Calculated properties

With r2SCAN+D4, we obtain for Cs2AgF5 [P4/mmm] a calculated widest gap near the Fermi level of 4.051 eV and a calculated gap between filled and empty levels of 0.000 eV. With DFT-PBEsol, we obtain for Sr substituting for K in KNaTa2O6 [Fm-3m] (1 in 4) a calculated widest gap near the Fermi level of 2.347 eV and a calculated gap between filled and empty levels of 0.000 eV. Calculations on P substituting for Se in CdZn2SSe2 [I-4m2] (1 in 10) with DD-r2SCANH yield a calculated widest gap near the Fermi level of 1.246 eV, a calculated gap between filled and empty levels of 1.100 eV, a net spin moment of the cell of 1 μB and a largest spin moment on one atom of 0.360 μB. With rVV10, we obtain for 1T-HfSe2 [P-3m1] a calculated widest gap near the Fermi level of 0.429 eV and a calculated gap between filled and empty levels of 0.429 eV. In experiments on HfSe2 (P-3m1), the band gap is 1.13 eV. Calculations on Li at the Mg position (site 1 of 3) in trigonal ordered Mg0.375Cd0.125Zn0.5S [P3m1] (substitution level 1/9) with AM05 yield a calculated widest gap near the Fermi level of 2.174 eV and a calculated gap between filled and empty levels of 0.000 eV. With M06-SX, we obtain for beta-Lu2Si2O7 a calculated widest gap near the Fermi level of 6.665 eV and a calculated gap between filled and empty levels of 6.665 eV. In the lab, it shows an optical gap of 7.15 eV (10 K, exciton peak in synchrotron VUV luminescence excitation). Calculations on Cs2TeI6 [Fm-3m] with TASK yield a calculated widest gap near the Fermi level of 2.036 eV and a calculated gap between filled and empty levels of 2.036 eV. In experiments on it, the band gap is 1.5 eV (indirect). Calculations on Hf at the Ba position in rhombohedral TaBiBa2O6 [R-3] (substitution level 1/8) with B3LYP yield a calculated widest gap near the Fermi level of 2.583 eV and a calculated gap between filled and empty levels of 2.113 eV. Measurements on TaBiBa2O6 (R-3) find a band gap of 3.2 eV (film, 40 nm, optical absorption). With hybrid DFT (HSE06), we obtain for K at the Ra position in orthorhombic MgRa2Sb2 [Ibam] (substitution level 1/12) a calculated widest gap near the Fermi level of 1.368 eV and a calculated gap between filled and empty levels of 0.000 eV. Calculations on a neutral vacancy on the Sc sublattice (site 2 of 2) in orthorhombic ScYN2 [Pmmm] (simulation box of 24 atoms) with DFT-PBEsol yield a calculated widest gap near the Fermi level of 0.538 eV and a calculated gap between filled and empty levels of 0.000 eV. With vdW-DF-cx, we obtain for a neutral vacancy on the Ba sublattice in melilite-type FeBa2Ge2O7 (simulation box of 48 atoms) a calculated widest gap near the Fermi level of 0.936 eV and a calculated gap between filled and empty levels of 0.000 eV. With hybrid DFT (HSE06), we obtain for triclinic ordered Mg0.25Cd0.75S0.75Se0.25 [P1] a calculated widest gap near the Fermi level of 2.211 eV and a calculated gap between filled and empty levels of 2.211 eV.